How well do first-principles methods describe NaCl-type TmS?

Lattice constant a: calculated: DFT (PBEsol) 5.457 Å | expt.: 5.42 Å; 5.412 Å (cubic); 5.417 Å